Computed values

1. Pm-3m HoRh(110) on Fd-3m ZnGa2O4(110): r2SCAN+rVV10 (remark: this method failed a lab check: work of separation) work of separation 2.81 J/m²
2. CdZn3Se4 in P-43m: HSE06 calculated least direct gap 2.10 eV, calculated band gap with spin-orbit coupling 1.96 eV [expt.: CdZn3Se4 (alloy, F-43m): band gap = 2.46 eV (film, 15 K, photoluminescence)]
3. film of orthorhombic GeAsSe(001) on cubic Sc₂O₃(100): r2SCAN+rVV10 work of separation 0.782 J/m², shortest distance across 1.78 Å, interface dipole 0.676 eV
4. Pn-3m Cu2O(111) on P63/mmc WSe2(0001): r2SCAN+rVV10 work of separation 0.463 J/m², shortest distance across 2.70 Å, interface dipole 0.623 eV
5. Zr on BP(001): r²SCAN interface energy -0.715 J/m²
6. cubic CuI(100)/cubic Si(100) heterojunction: r2SCAN+rVV10 with HSE06 band edges valence offset (film less substrate) -0.180 eV, conduction offset (film less substrate) 1.26 eV
7. MgTe₀.₈₇₅S₀.₁₂₅–Cd₀.₅₆₂₅Hg₀.₄₃₇₅Te heterointerface, strained to Hg₀.₃₁₂₅Mg₀.₆₈₇₅Te (001): HSE06 + spin-orbit coupling electron barrier from the first layer into the second -1.35 eV, hole barrier from the first layer into the second -0.882 eV, calculated first layer's gap 2.74 eV, calculated second layer's gap 0.507 eV
8. HfSi₂ contact on ZnS(110): r2SCAN with HSE06 band edges (remark: this method failed a lab check: a barrier's change between two contacts on one III–V crystal; this method failed a lab check: a barrier's change between two nitrides or other such compounds on Si or Ge) electron barrier 1.15 eV, hole barrier 2.21 eV
9. TiSi2 on AlGaSb2(001): r²SCAN interface energy 1.22 J/m²
10. tetragonal Ta₅Ge₃(211)/tetragonal BaWO₄(101): r2SCAN+rVV10 with HSE06 band edges (remark: this method failed a lab check: a barrier's change between two metals on one substrate) electron barrier 0.750 eV, hole barrier 5.47 eV
11. tetragonal CuInS₂(110)/monoclinic HfSe₃(001) heterojunction: r2SCAN+rVV10 with HSE06 band edges valence offset (film less substrate) -0.326 eV, conduction offset (film less substrate) 0.0359 eV
12. orthorhombic TiSi(001)/monoclinic Ga₂O₃(100): r2SCAN+rVV10 with HSE06 band edges (remark: this method failed a lab check: a barrier's change between two metals on one substrate) electron barrier 0.0761 eV, hole barrier 4.09 eV
13. film of hexagonal TiSe(101̄0) on cubic NbN(100), coincidence cell 2: r2SCAN+rVV10 work of separation 0.860 J/m², shortest distance across 2.76 Å, contact potential 0.811 eV
14. film of cubic Pt(100) on tetragonal ZnP₂(001): r2SCAN+rVV10 (remark: this method failed a lab check: work of separation) work of separation 2.75 J/m²
15. R-3m RbNdO2(0001) on I-42d CuAlTe2(103), fit 3: r2SCAN+rVV10 with HSE06 band edges (remark: 4f levels left out) valence offset (film less substrate) 0.332 eV, conduction offset (film less substrate) 3.01 eV
16. H in Al at 600 K: r²SCAN free energy of segregation to grain boundaries -0.218 eV, segregation energy at the deepest site -0.359 eV, volume added per dissolved atom 4.23 Å³
17. film of hexagonal LiPd(0001) on trigonal V₆C₅(0001): r2SCAN+rVV10 work of separation 3.57 J/m², shortest distance across 1.96 Å, contact potential -0.204 eV
18. BaTi₀.₅Hf₀.₅O₃–BaSn₀.₅Hf₀.₅O₃ heterointerface, strained to Ba₀.₅Pb₀.₅Hf₀.₅Ti₀.₅O₃ (001): a dielectric-dependent hybrid + spin-orbit coupling hole barrier from the first layer into the second 0.495 eV, calculated first layer's gap 4.24 eV, calculated second layer's gap 6.88 eV
19. film of tetragonal V₃B₂(100) on monoclinic Ga₂O₃(100): r2SCAN+rVV10 shortest distance across 2.09 Å, interface dipole -0.322 eV
20. Ta gate on a-SiO₂: r2SCAN with HSE06 band edges (remark: a learned potential made the glass; doubtful) hole barrier 5.21 eV
21. orthorhombic Fe₄Si₂Zr(021) in No. 58: r²SCAN work function 4.14 eV
22. cubic Ta(100)/tetragonal AgGaS₂(110): r2SCAN+rVV10 with HSE06 band edges (remark: this method failed a lab check: a barrier's change between two metals on one substrate) electron barrier 0.646 eV, hole barrier 1.63 eV
23. PtTeSe/ZrSeS bilayer: r2SCAN+rVV10 with HSE06 band edges (remark: this method failed a lab check: barrier for holes) hole barrier from the lower sheet into the upper -0.556 eV
24. Sc on GaP(001): r²SCAN interface energy -2.97 J/m²